Simulation summary

crystal & symmetry & case & experiment & theory & result \\
\hline
rhombohedral AgGeP & No. 160 & - & - & DFT-HSE06 & calculated direct band gap 1.911 eV \\
tetragonal Ti$_{2}$Ag & No. 139 & - & - & rSCAN & volume 17.0 A^3/atom \\
orthorhombic Mg$_{2}$PN$_{3}$ & No. 36 & biaxially strained by -1% in the (100) plane & Mg2PN3 (Cmc21): a = 9.759, b = 5.635, c = 4.743 Å (diffraction, on the paper's own axes) & DFT-r2SCAN & cell parameter a 9.792 angstrom; lattice constant b 5.597 angstrom; unit-cell parameter c 4.660 angstrom; density ρ 3.163 g/cm3; mean nearest-neighbour distance 1.776 angstrom; shortest Mg–neighbor distance in the first coordination shell 2.067 angstrom \\
tetragonal RuAl$_{2}$ & No. 139 & -1.5% [110] uniaxial strain & unstrained RuAl2 (Fddd): band gap = 0.3 eV (polycrystal, 95% dense, Arrhenius fit of resistivity above 500 K) & TASK & calculated band gap 0.00 eV \\
cubic CdBi$_{3}$N & No. 221 & - & - & optB88-vdW & volume 26.1 A^3/atom \\
tetragonal Sr$_{2}$CoAuP & No. 123 & - & - & PET-OMat-S (machine-learned potential) & E$_{f}$ -0.48 eV per atom \\
NbVPt3Zn & I4/mmm & - & - & DFT-HSE06 & calculated band gap 0.00 eV \\
orthorhombic TiW$_{3}$ & No. 71 & - & - & DFT-HSE06 & volume 15.8 A^3/atom \\